CoInGe (P4/nmm) / vdW-DF2 / net moment: 0.2 μB per atom
C6H7FO3 (P1, #1), at 1 GPa / DD-r²SCANH / computed smallest direct gap: 9.374 eV
UCu2P2 (P-3m1, #164), +2.25% biaxial strain in the (10-10) plane / HISS / density of states within about 0.2 eV of the Fermi level: 0.010 states/eV per atom / largest spin moment on one atom: 1.882 μB [experiment: unstrained UCu2P2 (P-3m1): ordered moment 2 μB (for U)]
B4P3As (I-42m, #121), -3% uniaxial strain along [001] / GFN1-xTB (tight binding) / energy relative to the unstrained cell: 8.756 meV/atom / uniaxial stress, positive in tension: -7.547 GPa
Ba2MgS3 (P-3m1, #164) / r2SCAN / density: 4.004 g/cm³ / mean distance to the nearest neighbour: 2.964 Å / lattice constant a: 4.245 Å / lattice constant c: 10.50 Å / mean distance from the Mg site to its 6 nearest neighbours: 2.793 Å
GaAlPAs (Pmm2, #25), at 3 GPa / PBEsol+SOC / computed smallest direct gap: 1.260 eV
C8H6Se2 (P21/c), at 4 GPa / r²SCAN+D3(BJ) / hole mass (harmonic mean over directions): 1.453 m_e
In3Al2P2N2As (Pm), +1% uniaxial strain along [001] / r2SCAN / lattice constant a: 6.578 Å / lattice constant b: 3.801 Å / lattice constant c: 15.82 Å / density: 4.777 g/cm³ / mean distance to the nearest neighbour: 2.197 Å / shortest distance from Al to its first shell of neighbours: 1.892 Å
Ga2Al2NAs3 (P-4m2, #115) / r2SCAN / energy of formation: -0.4 eV per atom
YRuPO (P4/nmm, #129), +0.5% biaxial strain in the (001) plane / r2SCAN / computed band gap: 0.0 eV
LaY2B6 (R-3m, #166), +2% biaxial strain in the (0001) plane / HSE06 / computed band gap: 0.0 eV
Na2MnSnSe4 (I-4, #82), +2.4% uniaxial strain along [001], other dimensions held / HSE06 / computed band gap: 2.2 eV
MnCo2Pt5Ni2 (P2/m, #10) / r2SCAN / density of states within about 0.2 eV of the Fermi level: 0.718 states/eV per atom / spin polarisation near the Fermi level: -52.29 % / largest spin moment on one atom: 4.027 μB
C3H9ISn (P21/m) / HSE06+D3 / computed smallest direct gap: 5.239 eV
InGa2NAsP (Pm), Pm order with 56% unlike pairs / HSE06 (remark: doubtful: it includes the strain energy of another functional's geometry) / energy relative to the Pm order with 67% unlike pairs: -1.143 meV/atom
Pt3Ni5 (I-4m2), on the lattice of Pt3Pd5 / r2SCAN / mean distance to the nearest neighbour: 2.734 Å / mean distance from the Ni site to its 12 nearest neighbours: 2.768 Å
Cu2CdSiS3Se (Cm, #8) / rev-vdW-DF2+U / computed smallest direct gap: 1.369 eV
Ge3Si3C4 (R3m) / SevenNet-l3i5 (machine-learned potential) / elastic constant C44: 15.29 GPa / Poisson's ratio (Hill average): 0.356
CaBi2O6 (P-31m, #162), +1% biaxial strain in the (10-10) plane / HSE06 (remark: doubtful: two programs disagree under PBEsol) / computed band gap: 2.7 eV
aluminium antimonide / r2SCAN / mean electron mass: 0.31 electron masses [experiment: electron mass 0.39 m_e (zincblende)]
Mg2Hg4SSe5 (P3m1, #156), -3% biaxial strain in the (0001) plane / HSE06 / computed band gap: 0.4 eV
zinc carbodiimide (P63/mmc, #194) / RPA@r²SCAN / energy of formation: 0.0 eV per atom
TiSn3S7Te (P3m1, #156) / r²SCAN+rVV10 / energy of formation: -0.7 eV per atom
Mo2TiPtSe8 (P2/m, #10), at 2 GPa / HSE06 / density of states within about 0.4 eV of the Fermi level: 0.389 states/eV per atom